Computed values

Task: estimate the PBEsol result for monoclinic CoCuGeSi [Pm] (+1.6% uniaxial strain along [010], other dimensions held).
Answer: near-Fermi-level density of states (DOS, window half-width ≈ 0.2 eV) 0.356 states/eV per atom, strain energy 1.854 meV atom⁻¹ and uniaxial normal stress (compression negative) 3.121 GPa

Task: estimate the PBEsol result for monoclinic MgHfTa2O8 [P2] (on the lattice of MgTiTa2O8).
Answer: average nearest-neighbor distance ⟨d_NN⟩ 1.931 angstrom and ⟨d⟩ from the Hf site to its 6 NNs 2.051 angstrom

Experiment gives AlP (F-43m) a formation enthalpy of -160 kJ/mol (298 K, thermochemical tables).
Task: estimate the PBE+D3 result for zinc-blende AlP [F-43m].
Answer: formation energy from the elements -0.64 eV atom⁻¹

Task: estimate the r2SCAN result for a two-dimensional structure of Hf2ZrS4Se2 (+3.2% uniaxial strain along a shortest lattice vector).
Answer: E_vac − E_CBM 5.02 eV

Q: What does PET-OMat-S (machine-learned potential) give for ScAgHf2O6 [I-42m] (remark: without LO-TO splitting)?
A: The maximum zone-center phonon frequency (no LO-TO splitting) is 804 1/cm.

As measured, MgSiO3 (enstatite, Pbca) has a band gap of 8.8 eV (300 K, normal-incidence specular reflectance).
Task: estimate the RPBE result for high-temperature clinoenstatite (magnesium metasilicate).
Answer: theoretical band-gap energy 4.83 eV

Task: estimate the MACE-MPA-0 (machine-learned potential) result for rhombohedral ordered CuS0.6Se0.4 [R3m].
Answer: softest optical mode frequency at q = 0 (negative if unstable) 34.40 1/cm

Q: What does HSE06@PBE give for a two-dimensional structure of ordered WSe1.5S0.5 (+1.2% biaxial strain in its plane) (remark: doubtful)?
A: The E_vac − E_CBM is 3.30 eV.

Q: What does PBE give for hexagonal Y2AlCoO6 [P-6m2] (on the lattice of Y2MnCoO6)?
A: The magnetization M is 0.19 Bohr magnetons per atom.

In the lab, Ga (Cmce) shows a highest zone-centre phonon of 246 cm⁻¹ (Raman scattering).
Q: What does RPBE give for gallium-I (remark: without LO-TO splitting)?
A: The maximum zone-center phonon frequency (no LO-TO splitting) is 217 1/cm.

Q: What does PBEsol give for hexagonal Pt6Ge2Si [P-6] (-1.6% biaxial strain in the (11-20) plane)?
A: The near-Fermi-level density of states (DOS, window half-width ≈ 0.2 eV) is 0.195 states/eV per atom, the strain energy is 2.722 meV atom⁻¹ and the half-trace of the in-plane stress tensor (compression negative) is -1.735 GPa.

When KI (Fm-3m) is measured, the electron mass is 0.4 m_e (band mass, cyclotron resonance).
Task: estimate the RPBE result for cubic potassium iodide [Fm-3m].
Answer: CBM effective mass 0.36 mₑ

Q: What does PBEsol give for tetragonal LaYCu2Sb4 [P4mm] (-1.2% biaxial strain in the (110) plane)?
A: The ε_⊥ (normal to the (110) plane) is 0.758 %.

Q: What does PBEsol give for rhombohedral SICl [R-3]?
A: The CBM effective mass is 1.99 mₑ.

Q: What does PBEsol give for a two-dimensional structure of ordered AlSe0.5S0.5 (on the lattice of Ga2SeS)?
A: The softest optical mode frequency at q = 0 (negative if unstable) is 69.32 1/cm.

Q: What does rigid-ion Morse (force field) give for wurtzite zinc oxide (+3.6% shear strain between [0001] and [11-20])?
A: The strain energy is 2.031 meV atom⁻¹ and the shear stress component is 1.568 GPa.

Q: What does WC give for a two-dimensional structure of MoReS4 (+3% biaxial strain in its plane)?
A: The near-Fermi-level density of states (DOS, window half-width ≈ 0.2 eV) is 0.560 states/eV per atom.

In experiments on unstrained VO2 (C4 (rutile type), P42/mnm), the density is 4.65 g/cm³. In experiments on unstrained VO2 (rutile, P42/mnm), a = 4.555, c = 2.851 Å (metallic phase, above 340 K).
Task: estimate the PBE result for rutile vanadium dioxide (-1.2% uniaxial strain along [001]).
Answer: unit cell dimension a 4.604 angstrom, unit-cell parameter c 2.808 angstrom, crystallographic density D_x 4.626 g/cm^3, average nearest-neighbor distance ⟨d_NN⟩ 1.918 angstrom, shortest bond length from O to its first coordination sphere 1.918 angstrom and maximum first-shell bond length around oxygen 1.949 angstrom

Q: What does PBE+D3(BJ) give for trigonal MoReS3Se [P3m1] (+1.5% biaxial strain in the (0001) plane)?
A: The ε_⊥ (normal to the (0001) plane) is -1.216 %.

Task: estimate the LDA result for tetragonal In2MnSnTe4 [I-42m].
Answer: maximum spin magnetic moment on a single atom 3.948 μB

Task: estimate the PBEsol result for tetragonal strontium manganite [I4/mcm] (on the lattice of CaMnO3).
Answer: average nearest-neighbor distance ⟨d_NN⟩ 1.988 angstrom and ⟨d⟩ from the Sr site to its 8 NNs 2.569 angstrom

Q: What does PET-MAD-S 1.6 (machine-learned potential) give for tetragonal MgGa2GeN4 [I-4]?
A: The c44 is 148.5 GPa.

Task: estimate the PBEsol result for a sheet of Hf2TiS6.
Answer: theoretical band-gap energy 0.51 eV

Task: estimate the rVV10 result for PbSnO2 [Cmc21] (at 4.5 GPa).
Answer: CBM effective mass 0.23 mₑ

Q: What does PBEsol give for monoclinic ordered Zr0.5Ti0.5Si0.5Ge0.5 [Pm] (+0.8% uniaxial strain along [010])?
A: The volume per atom is 16.5 A^3/atom.

Q: What does vdW-DF-C09 give for monoclinic GaB3N3P [Cm] (remark: doubtful)?
A: The hole eff. mass (directional harmonic avg.) is 0.707 mₑ.

Q: What does SevenNet-l3i5 (machine-learned potential) give for monoclinic Al7P3As4 [C2] (+2% biaxial strain in the (001) plane)?
A: The volume per atom is 22.7 A^3/atom.

Q: What does PBE give for rhombohedral ordered RuGe0.25Si0.75 [R3]?
A: The volume per atom is 13.6 A^3/atom.

Task: estimate the PET-MAD-S 1.6 (machine-learned potential) result for trigonal MgCuSe2 [P3m1].
Answer: volume per atom 23.3 A^3/atom

Q: What does PBEsol give for LaLuB6C6 [R3m]?
A: The volume per atom is 9.6 A^3/atom.

Q: What does PBEsol give for monoclinic NaZnO4 [P2/m] (+1.5% uniaxial strain along [010])?
A: The volume per atom is 10.8 A^3/atom.

Q: What does PBE0@PBE give for a two-dimensional structure of ordered PbS0.5Se0.5 (+0.75% biaxial strain in its plane)?
A: The theoretical smallest valence-to-conduction band gap at the same k-point is 2.360 eV.